Q: What does r²SCAN+D3(BJ) give for K3H2F (Immm)?
A: The lowest zone-centre optic mode frequency (negative when imaginary) is 100.1 cm⁻¹, the average high-frequency dielectric constant is 2.365 and the zero-frequency electronic refractive index (directional average) is 1.538.

Task: estimate the r2SCAN result for CuAl3P2Se2 (P-4m2) (+2% biaxial strain in the (001) plane).
Answer: mean atomic volume 21.4 Å³/atom

Q: What does DD-RSH-CAM give for InGa3N4 (R3m)?
A: The computed band-gap energy is 1.94 eV.
In the lab, InGa3N4 (alloy, P63mc) shows a band gap of 2.55 eV (film, 105 nm, 295 K, optical transmission).

Task: estimate the HSE06 result for Zr2CSi (Pmc21).
Answer: DOS within ~0.2 eV of EF 0.179 states/eV per atom

Q: What does MS-B86bl give for Zn2PdRh (P4/mmm)?
A: The DOS within ~0.2 eV of EF is 0.243 states/eV per atom.

Task: estimate the GW (G₀W₀@HSE06) result for SrZnAsH (P3m1).
Answer: computed smallest valence-to-conduction band gap at the same k-point 2.525 eV

Task: estimate the HSE06 result for NbHf3CN3 (Pmmm).
Answer: lowest zone-centre optic mode frequency (negative when imaginary) 99.13 cm⁻¹

Q: What does r2SCAN give for PdSr (R-3m) (constrained to the SrCu lattice) (remark: without LO-TO splitting)?
A: The highest-frequency Γ mode without LO–TO splitting is 261 cm⁻¹.

Q: What does HSE06 give for AgIrSc2 (P4/mmm) (remark: doubtful: it includes the strain energy of another functional's geometry)?
A: The formation energy per atom is -0.78 eV/atom.

Q: What does r2SCAN give for Cu3WTi4 (P4/mmm)?
A: The mean atomic volume is 14.8 Å³/atom.

Q: What does PET-OMat-S (machine-learned potential) give for SrZrO3 (R-3)?
A: The average lattice thermal conductivity at 300 K is 5.921 W m-1 K-1, the κph(300 K) perpendicular to the c axis is 6.293 W m-1 K-1, the c-axis lattice thermal conductivity at 300 K is 5.177 W m-1 K-1 and the κl,avg (300 K, no isotope scattering) is 5.949 W m-1 K-1.
Experimentally, SrZrO3 (Pnma) has a thermal conductivity of 0.0226 W/(cm K) (ceramic, 298.2 K, 88% dense).

Task: estimate the PET-MAD-S 1.6 (machine-learned potential) result for ordered ZrHfSi0.25Ge0.75 (I4mm).
Answer: G_VRH 43.43 GPa, Young's modulus (Voigt–Reuss–Hill average) 115.5 GPa, stiffness matrix element C11 198.6 GPa, stiffness matrix element C12 45.21 GPa, stiffness matrix element C13 75.16 GPa and stiffness matrix element C33 235.3 GPa

Q: What does GFN1-xTB (tight binding) give for rhombohedral WS2 (at a pressure of 0.5 GPa) (remark: doubtful: it relaxed to a cell whose proportions differ from the given one's by over 8%)?
A: The mean atomic volume is 16.8 Å³/atom.
When WS2 (R3m) at ambient pressure is measured, the volume is 17.74 Å³/atom (diffraction).

Task: estimate the SevenNet-0 (machine-learned potential) result for Ta3Pd2 (I4/mmm) (remark: without LO-TO splitting).
Answer: highest-frequency Γ mode without LO–TO splitting 178 cm⁻¹

Task: estimate the LAK result for zinc-blende CdSe (F-43m).
Answer: mean atomic volume 30.3 Å³/atom
When CdSe (P63mc) is measured, the volume is 28.05 Å³/atom (diffraction).

Q: What does HSE06+D3 give for ordered LuScS2Br0.5Cl1.5 (Fmm2)?
A: The mean atomic volume is 25.9 Å³/atom.

Task: estimate the r2SCAN result for HgKCsO2 (I4mm).
Answer: formation energy per atom -1.14 eV/atom

Q: What does r2SCAN give for SnPbSi (Imm2)?
A: The formation energy per atom is 0.27 eV/atom.

Task: estimate the optB88-vdW result for Ga2O3 (R3m).
Answer: mean atomic volume 10.7 Å³/atom
Measurements on Ga2O3 (C2/m) find a volume of 10.44 Å³/atom (273 K, diffraction).

Task: estimate the optB88-vdW result for fct PtFe (+3% uniaxial deformation along [100]).
Answer: lowest zone-centre optic mode frequency (negative when imaginary) 150.7 cm⁻¹

Task: estimate the HSE06 result for ZnScAsO (R-3m).
Answer: computed band-gap energy 1.01 eV

Q: What does PET-OMat-S (machine-learned potential) give for ordered Zr0.5Hf0.5Ru (P4/mmm)?
A: The mean atomic volume is 17.3 Å³/atom.

Task: estimate the mTASK result for ordered Ga0.6Al0.4P0.2As0.8 (R3m).
Answer: CBM effective mass 0.20 m₀

Q: What does WC give for half-Heusler BiNiY (at a pressure of 4 GPa) (remark: doubtful: the gap is so narrow that the bands may be inverted)?
A: The hole effective mass (harmonic mean over directions) is 0.206 m₀.
In the lab, BiNiY (F-43m) at ambient pressure shows a hole mass of 0.4 m_e (powder, 300 K, density-of-states mass from Seebeck and Hall data).